HSE06 predicts that Cs2RbCdF6 (C2/m) has a calculated energy band gap of 0.0 eV.
r²SCAN+D3(BJ) gives Al6P2AsSb3 (P3m1) (-1.5% (11-20) biaxial strain) a strain-induced change in total energy of 5.055 meV atom⁻¹ and a mean biaxial stress (tension positive) of -2.182 GPa.
rSCAN gives Mg2Hg2SeTe3 (P3m1) (on the lattice of Cd2Hg2SeTe3) (remark: doubtful: the gap is so narrow that the bands may be crossed or inverted) a calculated energy band gap of 0.1 eV.
r²SCAN+D3(BJ) predicts that Pd3TeSe5 (R3) (remark: without LO-TO splitting) has a highest Γ-point phonon frequency of 221 1/cm.
vdW-DF-cx predicts that SnZnAs2 (R3m) has a DOS within ~0.2 eV of EF of 0.059 states/eV per atom.
PET-OMat-S (machine-learned potential) predicts that Nb3MoC2N2 (P4/mmm) has an incompressibility of 301 GPa.
PBEsol predicts that Cu2TlAlOSe3 (P1) has a V/N of 20 Å³ per atom.
rMS-RPBEl predicts that AlAuCu6 (P-6m2) (remark: doubtful) has a DOS within ~0.2 eV of EF of 0.253 states/eV per atom.
PET-OMat-S (machine-learned potential) gives Cu2ZrP2 (P-3m1) (+1.5% uniaxial strain along [0001]) a strain-induced change in total energy of 1.557 meV atom⁻¹ and a uniaxial stress σ (positive in tension) of 2.131 GPa.
r²SCAN+SOC predicts that ZnTe (P63/mmc) has a V/N of 24 Å³ per atom. Experimentally, ZnTe (F-43m) has a volume of 28.08 Å³/atom (diffraction).
PBEsol gives AlCoTi (I4mm) an electrical resistivity at 300 K of 39 μΩ·cm.
HSE06+D3(BJ) gives Sn3S5Se (P31m) (-1.5% (0001) biaxial strain) a calculated energy band gap of 2.1 eV.
LDA predicts that α-B (R-3m) (+1.2% (0001) biaxial strain) has a calculated energy band gap of 1.6 eV. Experiment gives unstrained B (phase not stated) a band gap of 1.55 eV (298 K).
HSE06 predicts that Ga2SbSe (P4/mmm) (remark: without LO-TO splitting) has a highest Γ-point phonon frequency of 166 1/cm.
PBEsol gives MgMoN2 (P63/mmc) (+4.5% biaxial strain in the (10-10) plane) a calculated lowest direct bandgap of 1.492 eV.
LDA gives Hg2CaSr3Ge2 (P-4m2) a formation energy from the elements of -0.7 eV/atom.
HSE06 gives chalcopyrite ZnGeP2 (I-42d) (-1% (110) biaxial strain) a calculated lowest direct bandgap of 1.941 eV, a strain-induced change in total energy of 2.323 meV atom⁻¹ and a mean biaxial stress (tension positive) of -1.871 GPa. Measurements on unstrained ZnGeP2 (chalcopyrite, I-42d) find a smallest direct gap of 2.37 eV (300 K, A transition, pseudodirect material).
HSE06 gives MgLa2GeO6 (R-3) (+2% uniaxial strain along [11-20]) a V/N of 12 Å³ per atom.
HSE06 gives ZrPtGa (P63/mmc) (+0.75% uniaxial strain along [11-20]) (remark: without LO-TO splitting) a highest Γ-point phonon frequency of 254 1/cm.
HISS predicts that TlAgNa2Cl6 (R3) has a GH of 7.06 GPa, an isotropic Young's modulus in the Voigt–Reuss–Hill (VRH) scheme of 19.48 GPa, a C11 of 38.21 GPa, a C12 of 24.20 GPa, a C13 of 20.65 GPa and a C33 of 37.09 GPa.
LDA predicts that D022 Ni3V has a V/N of 10 Å³ per atom. Experimentally, it has a volume of 11.14 Å³/atom (diffraction).
r2SCAN gives Rb3CsTeHI (Imm2) a V/N of 43 Å³ per atom.
HSE06 gives YRh2Sn (I4/mmm) (+4.5% shear strain between [110] and [001]) a DOS within ~0.2 eV of EF of 0.261 states/eV per atom, a mean Fermi velocity ⟨vF⟩ of 7.590 10⁵ m/s, a strain-induced change in total energy of 7.875 meV atom⁻¹ and a shear stress τ of 3.214 GPa.
HSE06 gives SiC (Imm2) (+0.8% (100) biaxial strain) a calculated lowest direct bandgap of 2.659 eV. As measured, unstrained SiC (3C, F-43m) has a smallest direct gap of 5.8 eV (X5v-X1c critical point transition, assigned with band calculation, reflectivity).